Calculated properties

We ran BLYP on Ag and found that its rigidity modulus μ of the isotropic aggregate is 17.3 GPa, its aggregate Young's modulus is 47.9 GPa, its effective isotropic Poisson ratio is 0.385, its C11 is 82.9 GPa, its C12 is 62.7 GPa and its C13 is 62.7 GPa. In experiments on it, the shear modulus is 30.3 GPa (293 K, isotropic aggregate), the Young's modulus is 75 GPa (fcc), the Poisson's ratio is 0.37 (fcc, 298 K), the C11 is 124 GPa (fcc, 298 K) and the C12 is 93.4 GPa (single crystal, 293 K).
When alpha-Nb$_{2}$C (Pnma) is calculated with revTPSS, the cell volume per atom is 14 Å³ per atom.
When Ni4B3 (Pnma) is calculated with vdW-DF2, the heat of formation is -0.1 eV atom⁻¹. Experiment gives it a formation enthalpy of -179.1 kJ/mol (orthorhombic, 298 K).
When perovskite MgKF$_{3}$ is calculated with r²SCAN+D3, the cell parameter a is 3.963 Å. When it is measured, a = 4.01 Å (perovskite, cubic perovskite cell).
We ran HSEsol on Ti2CS (P63/mmc) and found that its cell parameter a is 3.153 Å and its unit-cell edge length c is 11.096 Å. As measured, it has a = 3.21, c = 11.2 Å (hexagonal).
When rock salt EuS (Fm$\bar{3}$m) is calculated with BEEF-vdW, the net magnetic moment μ is 3.5 μ_B/atom. In experiments on EuS (Fm-3m), the saturation moment per atom is 3.44 μB (NaCl type, 0 K).
When V$_{3}$BiPb$_{3}$O$_{12}$ (Cc) (on the r2SCAN structure) is calculated with LC-ωPBE, the calculated smallest direct gap is 8.86 eV.
When alpha-SnSe is calculated with DFT-PBEsol, the rigidity modulus μ of the isotropic aggregate is 22.4 GPa, the aggregate Young's modulus is 55.9 GPa, the effective isotropic Poisson ratio is 0.246, the C11 is 72.4 GPa, the C12 is 14.8 GPa and the C13 is 18.4 GPa. Measurements on SnSe (Pnma) find a shear modulus of 9.7 GPa (ultrasonic pulse echo), a Young's modulus of 39 GPa (α) and a Poisson's ratio of 0.22 (α).
When tetragonal InAgSe$_{2}$ is calculated with HSEsol, the calculated band gap is 0.8 eV. As measured, InAgSe2 (I-42d) has a band gap of 1.18 eV.
When cubic TiC is calculated with MS2, the bulk modulus B is 267 GPa. In experiments on it, the bulk modulus is 242 GPa (rock-salt).
We ran HSEsol on β-AlLi and found that its cell parameter a is 6.309 Å. In the lab, it shows a = 6.36 Å.
We ran HSEsol on L12-ordered Pt$_{3}$Co and found that its heat of formation is -0.3 eV atom⁻¹.
We ran DFT-PBEsol on Mo$_{2}$S$_{3}$ (P2$_{1}$/m) and found that its lattice parameter b is 3.158 Å, its unit-cell edge length c is 8.534 Å and its lattice angle β is 102.62 degrees.
When CeTe$_{3}$ (Cmcm) is calculated with revPBE+D3, the heat of formation is -1.0 eV atom⁻¹.
When Al$_{2}$MgO$_{4}$ spinel (Fd$\bar{3}$m) is calculated with MS2, the heat of formation is -3.1 eV atom⁻¹. In experiments on it, the formation enthalpy is -2299.1 kJ/mol (spinel, 298.15 K, about 15% inversion).
We ran SCAN on gamma-AlTi and found that its cell parameter a is 2.802 Å and its unit-cell edge length c is 4.112 Å. In experiments on AlTi (tetragonal P4/mmm), a = 2.831, c = 4.067 Å (phase in multiphase Ta-doped Ti-Al alloy, XRD Rietveld refinement).